Simulation summary

NaLuO2 (space group P63/mmc) by DFT (PBEsol) -> cell volume per atom 13.2 Å³/atom
CaIn2O4 (space group Fd-3m) by LAK -> electron effective mass 0.31 m0
2H delafossite AgAlO2, +1% uniaxial strain along [0001] by DFT-LDA -> cell volume per atom 10.8 Å³/atom; vs measured: unstrained AgAlO2 (P63/mmc): volume = 11.09 Å³/atom (diffraction)
MgCr2SnO6 (space group R3), on the lattice of MnCr2SnO6 by r2SCAN meta-GGA -> maximum atom-resolved spin moment 2.623 Bohr magnetons